Simulation summary

| Crystal | Symmetry | Method | net magnetic moment μ [μB per atom] | measured |
|---|---|---|---|---|
| UPbCs2S4 | P2/m | r²SCAN+rVV10 | 0.00 | - |
| IrCa7N6 | Ibam | r2SCAN | 0.00 | - |
| Sn3PdLa4 | Pmm2 | r2SCAN | 0.01 | - |
| Pt6CrTi | P4/mmm | r2SCAN | 0.41 | - |
| N2H8RuCl6 | Fm-3m | r²SCAN+rVV10 | 0.12 | - |
| Pu2SeS2 | Immm | r²SCAN+rVV10 | 0.00 | - |
| MgNiMoO9P2 | Pnma | r²SCAN+U | 0.00 | - |
| SrEu2(AsO4)2 | R-3m | r2SCAN | 1.08 | - |
| CuZr2Sc | P4mm | r2SCAN | 0.17 | - |
| CoCaLiF6 | C2/c | r²SCAN+U | 0.00 | - |
| Hf4MnRu5 | P4/mmm | r2SCAN | 0.00 | - |
| InNiCoTi | F-43m | r2SCAN | 0.49 | - |
| RuSrRa2O6 | Fm-3m | r2SCAN | 0.00 | - |
| MnAg2Rb3Br8 | P-3m1 | r²SCAN+U+rVV10 | 0.29 | - |
| Pt4Ni4Co3 | Immm | r2SCAN | 0.97 | - |
| RuBaO3 | P3m1 | r2SCAN | 0.00 | RuBaO3 (3C cubic perovskite, Pm-3m): saturation moment per atom 0.16 μB |
| Sc8NiGa2 | C2/m | r2SCAN | 0.00 | - |
| GaMn2NaSe4 | Pmn2_1 | r²SCAN+rVV10 | 0.00 | - |
| MnBiCa2O6 | C2/m | r²SCAN+U | 0.00 | - |
| Mn3VZr2 | P6_3/mmc | r2SCAN | 0.67 | - |
| MgCrF5 | P21/c | r²SCAN+U | 0.43 | - |
| Ni3Co2Hf3 | P-62m | r2SCAN | 0.00 | - |
| LiPuO3 | Pnma | r²SCAN+U | 0.60 | - |
| AgPd6Fe2 | C2/m | r2SCAN | 0.91 | - |
| Np3CaK4O12 | Im-3m | r2SCAN | 0.00 | - |
| PtCoMo3N | P2_13 | r2SCAN | 0.26 | - |
| Cr2ScYB8 | P2/m | r2SCAN | 0.00 | - |
| Sr16Co2Fe6Mo8O45 | P1 | r²SCAN+U | 0.23 | - |
| NbCo4Au | F-43m | r2SCAN | 0.99 | - |
| Ru2MnY2 | Immm | r2SCAN | 0.00 | - |
| NiRbCs2Cl6 | Fm-3m | r²SCAN+U+rVV10 | 0.10 | - |
| NpLa2O6 | C2/m | r2SCAN | 0.11 | - |